Calculated properties

With DFT (r2SCAN), we obtain for MgTaRu2 (Fm-3m, no. 225) a density of states within about 0.2 eV of the Fermi level of 0.716 states/eV per atom, a mean Fermi velocity of 4.247 10⁵ m/s, a shear modulus (Hill average) of 97.20 GPa, a Young's modulus (Hill average) of 253.4 GPa, an elastic constant C11 of 350.8 GPa and an elastic constant C12 of 147.1 GPa.
Calculations on BeHg2Zn2Se5 (R3m, no. 160) with DFT (r2SCAN) yield a density of 6.435 g/cm³, a mean distance to the nearest neighbour of 2.443 Å, a lattice constant a of 4.055 Å, a lattice constant c of 50.88 Å and a mean distance from the Be site to its 4 nearest neighbours of 2.368 Å.
With PET-OMAD-S (machine-learned potential), we obtain for BaGe6 (Cmcm, no. 63) a formation energy of -0.2 eV/atom.
When VO2 (P21/c) is measured, the volume is 9.79 Å³/atom (diffraction). With DFT (PBEsol), we obtain for VO2 (Pa-3, no. 205) a volume of 9 Å³/atom.
With MN12-SX, we obtain for Pt4AuCu5 (P4/mmm) a calculated band gap of 0.0 eV.
With PET-OMAD-S (machine-learned potential), we obtain for NbTa4PtAl2 (Pm, no. 6) a volume of 17 Å³/atom.
With DFT (PBEsol), we obtain for MoRu3Ni2 (Amm2, no. 38) a density of states within about 0.2 eV of the Fermi level of 1.029 states/eV per atom.
Calculations on Ta3Ni (Pm-3n, no. 223) with vdW-DF-cx yield a longitudinal speed of sound in a polycrystal of 4.819 km/s, a transverse speed of sound in a polycrystal of 2.591 km/s and an elastic Debye temperature of 341.3 K.